Q: What does r2SCAN give for the (0001) surface of Co3N (P6322)?
A: The electron work function is 5.2 eV.

Task: estimate the HSE06 result for CdInNO (Pca2_1, No. 29).
Answer: magnetic moment 0.0 μB per atom

Q: What does HSE06 give for K2NiF4-type AlCaNdO4 (I4mm, No. 107)?
A: The highest zone-centre vibrational wavenumber from HSE06, excluding the LO shift is 756 cm-1, the maximum IR mode intensity calculated with HSE06 is 1616 km/mol per formula unit, the total IR intensity per unit volume (HSE06) is 69.68 km/mol per Å³, the HSE06 IR intensity ratio I_max/ΣI is 28 % and the wavenumber of the most intense infrared band calculated with HSE06 is 180 cm-1.

Task: estimate the Boltzmann equation in r2SCAN+rVV10 result for HgMg3Te4 (I-42m, No. 121) (temperature: 300).
Answer: average κ_lat (r2SCAN+vdW, 300 K) 1.9 W m-1 K-1, lattice thermal conductivity along the least conductive direction at room temperature (BTE, r2SCAN) 1.78 W m-1 K-1, ratio of κL in the most conductive direction to that in the least conductive at room temperature (Boltzmann transport, r²SCAN) 1.10, average frequency-normalised phonon linewidth at room temperature (Boltzmann transport, r2SCAN) 1.91 % and ratio of coherence conductivity κc to total lattice thermal conductivity κL at room temperature (BTE with the r2SCAN functional) 4.12 %

Task: estimate the r2SCAN+D4 result for the (0001) surface of Sb4Se2S (R-3m).
Answer: surface energy 0.1 J/m^2

Task: estimate the r2SCAN result for N5Sc4Zr (I4/m, No. 87).
Answer: volumetric mass density 4.93 g/cc, energy above the lowest-energy combination of other phases -1 meV atom⁻¹, atomization energy per atom 6.74 eV/atom and Fermi-level density of states 0.15 per eV per atom

In the lab, MnO6Se2Sr (P21/c) shows a volume of 15.74 Å³/atom (298 K, diffraction).
Q: What does r2SCAN+U give for MnO6Se2Sr (P2_1/c, No. 14)?
A: The volume per atom is 16 Å³ per atom.

In experiments on AlCa3 (amorphous), the density is 1.8 g/cm³.
Q: What does r2SCAN give for AlCa3 (Pnma, No. 62)?
A: The volumetric mass density is 1.75 g/cc, the energy above the lowest-energy combination of other phases is 32 meV atom⁻¹, the atomization energy per atom is 2.60 eV/atom and the Fermi-level density of states is 0.35 per eV per atom.